Computed values

DFT (PBEsol) predicts that α-quartz SiO₂ (P3₁21, no. 152) (-0.5% biaxial strain in the (0001) plane) (remark: without LO-TO splitting) has a highest phonon wavenumber at q = 0 (without LO–TO splitting) of 1139 cm⁻¹. As measured, unstrained SiO2 (P3221) has a highest zone-centre phonon of 1157 cm⁻¹ (1.5 K, infrared reflectivity fit).